ThGe(0001) surface in #194; r2SCAN; electron work function 4.57 eV
TaKTe2(0001) surface in #194; r2SCAN+rVV10 (remark: may be polar); specific surface energy 0.85 J m⁻²
GeAs2O7 in C2; G0W0 with spin-orbit coupling; calculated energy band gap 5.55 eV
palmierite-type V2Sr3O8; HSE06; calculated energy band gap 5.29 eV [measured: optical gap = 3.85 eV (rhombohedral, fundamental absorption boundary, optical absorption)]
Li2MgFe2Ti5N10 in Cm; r2SCAN; shear elastic modulus 143 GPa; Young's modulus 348 GPa
Nb3O7 in C2/m; r2SCAN; average volume per atom 14.0 Å3/atom
TlCaF5·H2O in #8; r2SCAN+rVV10; compression modulus 33 GPa
Sc6Ba5O14 in #36; HSE06; calculated energy band gap 5.06 eV
Zr2SrN3 in #164; PBEsol; compression modulus 192 GPa
K5InC3N6 in #1; r2SCAN+rVV10; compression modulus 33 GPa
Ta4Al4NdCa7O24(100) surface in #1; r2SCAN+U (remark: may be polar); specific surface energy 1.34 J m⁻²
W2Mo2C3O2 in R-3m; r2SCAN; crystallographic density Dx 10.63 g/cm^3; energy relative to the most stable decomposition products 35 meV atom⁻¹; E_coh 6.97 eV atom⁻¹; total density of states (TDOS) at EF 0.12 per eV per atom
CaSb2O4 in P21/m; r2SCAN; average volume per atom 17.1 Å3/atom
MoGeSi in P4/nmm; rev-vdW-DF2; magnetic moment per atom 0.00 μB per atom
Al7PtRhTi in #107, He at an interstitial site; r2SCAN (remark: in a cell of 20 atoms); Eb of one added He atom -1.43 eV; relaxation volume of one He interstitial 3.9 Å³
Zr3Sb in #63; r2SCAN; crystallographic density Dx 7.16 g/cm^3; energy relative to the most stable decomposition products 52 meV atom⁻¹; E_coh 5.43 eV atom⁻¹; total density of states (TDOS) at EF 0.77 per eV per atom
TiZr2Cr2O12 in #60; r2SCAN; enthalpy of formation -2.67 eV atom⁻¹
NbMg2Li3O6 in #70; r2SCAN; magnetic moment per atom 0.00 μB per atom
Lu8Ca3SrO16(100) surface in #6; r2SCAN; specific surface energy 1.26 J m⁻²
CdMg2S3 in #43; a hybrid's calculation of manganese's light (HSE06 ΔSCF on r2SCAN+U's structure, scaled to measurement); emission energy Eem of Mn²⁺ 2.22 eV
VK3Se4 in #62; r2SCAN+rVV10; compression modulus 20 GPa
ordered Ga0.5Al1.5Te3 in #2; evGW0; calculated energy band gap 2.75 eV
D022 TaAl3 in I4/mmm; r2SCAN+rVV10; enthalpy of formation -0.36 eV atom⁻¹ [measured: formation enthalpy = -26.1 kcal/mol (298 K)]
Hf3O(0001) surface in #167; r2SCAN; electron work function 4.29 eV
ordered Na1.5Li0.5O in #2; LAK; average volume per atom 13.1 Å3/atom
NiBi2O4(001) surface in #130, treated as non-magnetic; r2SCAN; valence band maximum below the vacuum level 4.23 eV
TiHf2O6 in #9; r2SCAN; energy relative to the most stable decomposition products 38 meV atom⁻¹
W4Ta3C3 in #139; r2SCAN; compression modulus 325 GPa
YBi7W2Te2O24 in P1; r2SCAN+U; average volume per atom 13.2 Å3/atom
Cd3MoN4 in I-42m; HSE06; calculated energy band gap 2.20 eV
BeK2SiS4 in #15; r2SCAN; enthalpy of formation -1.26 eV atom⁻¹
Hg3Si4O8 in R-3m, interstitial H; the study of a defect (r2SCAN+rVV10, against HSE06's band edges); energy of formation of the defect with the Fermi energy at the gap centre, in the growth limit that favours it 1.05 eV